{"formula": "monoclinic ordered Sn0.75Ge0.25Se", "sg": "Cm, No. 8", "xc": "r2SCAN+rVV10", "calculated band gap [eV]": 1.09}
{"formula": "monoclinic Cs2SrSn2Se2S2", "sg": "C2/m, No. 12", "xc": "DD-PBE0", "calculated band gap [eV]": 1.93}
{"formula": "triclinic Ag4Zn2Si2Se3S5", "sg": "P1, No. 1", "xc": "DD-r2SCANH", "calculated band gap [eV]": 2.85}
{"formula": "Sn2PtS3Se3", "sg": "P3m1", "case": "+2.4% uniaxial strain along [0001]", "xc": "HSE06+D3(BJ)", "calculated band gap [eV]": 0.88}
{"formula": "C54 TiGe2", "sg": "Fddd", "case": "+1% biaxial strain in the (001) plane, other dimensions held", "experiment": "unstrained TiGe2 (Fddd): band gap = 0 eV (metallic, no gap)", "xc": "optB86b-vdW", "calculated band gap [eV]": 0.00}
{"formula": "rhombohedral Ba2LaRuO6", "sg": "R-3, No. 148", "xc": "PBE0", "remark": "not the ground state", "calculated band gap [eV]": 3.00}
{"formula": "tetragonal Ca2PtSe", "sg": "P4/mmm, No. 123", "xc": "DD-RSH-CAM", "calculated band gap [eV]": 1.67}
{"formula": "MgAlInS4", "sg": "P222", "xc": "PBEsol", "calculated band gap [eV]": 1.83}
{"formula": "wolframite-type GaTaO4", "sg": "P2/c", "case": "-1.2% biaxial strain in the (001) plane", "experiment": "unstrained GaTaO4 (P2/c): band gap = 4.61 eV (powder, diffuse reflectance)", "xc": "evGW@r2SCAN", "calculated band gap [eV]": 6.01}
{"formula": "orthorhombic Cs2ThBr2Cl3I", "sg": "Fmm2, No. 42", "xc": "HSE06", "calculated band gap [eV]": 4.78}
{"formula": "tetragonal Zn2RhCu", "sg": "P4mm, No. 99", "xc": "HSE06", "calculated band gap [eV]": 0.00}
{"formula": "Ta2Ru3In", "sg": "P4/mmm", "xc": "PBEsol", "calculated band gap [eV]": 0.00}
{"formula": "Rb4AuBr2Cl", "sg": "P2/m", "xc": "RS-DDH", "calculated band gap [eV]": 5.35}
{"formula": "In4GaP4Sb", "sg": "Imm2", "xc": "TASK", "calculated band gap [eV]": 1.02}
{"formula": "monoclinic CuAlSeTe", "sg": "Cc, No. 9", "xc": "HSE06", "calculated band gap [eV]": 2.18}
{"formula": "VCuAl2", "sg": "P4/mmm", "case": "on the lattice of VPtAl2", "xc": "HSE06", "calculated band gap [eV]": 0.00}
{"formula": "tetragonal V2Ir3Mg", "sg": "P4/mmm, No. 123", "case": "at the lattice parameters of V2Ir3Al", "xc": "LAK", "calculated band gap [eV]": 0.00}
{"formula": "GaP", "sg": "P63/mmc", "case": "at 2 GPa", "experiment": "GaP (F-43m): band gap = 2.25 eV (p-type)", "xc": "PBEsol", "calculated band gap [eV]": 0.00}
{"formula": "wurtzite BeTe", "case": "under 2 GPa", "experiment": "BeTe (zinc blende, F-43m) at ambient pressure: band gap = 2.8 eV (300 K, indirect, optical reflection)", "xc": "mTASK", "calculated band gap [eV]": 3.43}
{"formula": "tetragonal BeZn4S5", "sg": "I-4m2, No. 119", "case": "biaxially strained by +2.4% in the (001) plane", "xc": "r2SCAN", "calculated band gap [eV]": 3.05}
{"formula": "tetragonal Cr4Ru", "sg": "I4/m, No. 87", "xc": "rVV10", "calculated band gap [eV]": 0.00}
{"formula": "monoclinic Si", "sg": "C2/m, No. 12", "case": "biaxially strained by +4.5% in the (001) plane", "experiment": "unstrained Si (α): band gap = 1.1 eV", "xc": "LAK", "calculated band gap [eV]": 0.36}
{"formula": "orthorhombic GaAl3Sb3As", "sg": "Pmm2, No. 25", "case": "biaxially strained by -0.75% in the (100) plane", "xc": "PBE0-1/3", "calculated band gap [eV]": 2.36}
{"formula": "Ru2PtCuAl2", "sg": "C2", "xc": "AM05", "calculated band gap [eV]": 0.00}